First-principles data

| crystal | space group | system | theory | remark | result | measured |
|---|---|---|---|---|---|---|
| SnGe5 | C2/m, #12 | As replacing Sn, 16.7% As doping | PBEsol | - | D(E) averaged from about 0.4 eV below to about 0.4 eV above E_F 0.123 states/eV per atom | - |
| Pt2Ni2Pd | Cm | - | PBEsol | - | net spin moment 0.5 μB per atom | - |
| WPb2 | P6222 | (0001) surface, 12.6 Å film | PBE | doubtful: it includes the strain energy of another functional's geometry | E_surf 0.3 J m⁻² | - |
| ZrSiO4 | F-43m, #216 | - | PBE | - | theoretical band-gap energy 4.9 eV | ZrSiO4 (I41/amd): band gap = 7.1 eV (estimate from synchrotron-excited luminescence spectra) |
| TiPtSi2 | Pmc21, #26 | (010) facet, 19.9 Å slab | optB86b-vdW | - | work function Φ 4.9 eV | - |
| ordered In0.5Sc0.5N | Cm, #8 | (010) facet, 8.9 Å slab | PBEsol | - | average nearest-neighbor distance 2.065 Å; distance between the top and bottom atomic planes of the slab 7.051 Å; shortest interatomic distance d_min 1.962 Å | - |
| BaCu3O4 | Cmmm, #65 | neutral Cu vacancy (site 2 of 2), calculated in a cell of 32 atoms | WC | - | D(E) averaged from about 0.4 eV below to about 0.4 eV above E_F 0.369 states/eV per atom | - |
| BaAl4 | I4/mmm, #139 | - | PBE+D4 | - | D(E) averaged from about 0.4 eV below to about 0.4 eV above E_F 0.282 states/eV per atom | - |
| B4NP3 | Pmm2 | neutral P vacancy (site 2 of 2), 32-atom cell, from the pure elements | PBEsol | doubtful: it includes the strain energy of another functional's geometry | defect formation energy 5.0 eV | - |
| Al6As5Sb | P3m1, #156 | - | PBEsol | - | theoretical largest energy gap near the Fermi level 0.562 eV; theoretical gap between the highest occupied and lowest unoccupied levels 0.562 eV | - |
| ordered Sn0.5Ge0.5Sb2Te4 | Cm, #8 | 2D form, 1 monolayer | PBE+D3(BJ) | doubtful | ionisation energy 4.9 eV | - |
| TiSn2S3Se3 | P3m1 | Bi substituting for Sn (next to 3 S and 3 Se), 12.5% Bi | r2SCAN+D3(BJ) | - | length of lattice vector a 3.672 Å; cell length c 18.10 Å; mean distance between the dopant and its 6 nearest neighbours 2.739 Å; relative change in volume per atom 1.087 % | - |
| B2 ZnAu | Pm-3m | - | r2SCAN | - | D(E) averaged from about 0.4 eV below to about 0.4 eV above E_F 0.220 states/eV per atom | - |
| 3R-MoSe2 | - | 2D form, layer count 4 | HSE06@PBE | doubtful | ionisation energy 4.9 eV | - |
| CuAu-type In0.5Ga0.5P | - | - | PBEsol | - | highest phonon frequency at q = 0 for the cell used in the calculation 362.6 cm⁻¹ | - |
| ordered Hf0.25Zr0.5Ti0.25O2 | P-42m, #111 | - | PBE | - | mean high-frequency relative permittivity 5.693 | - |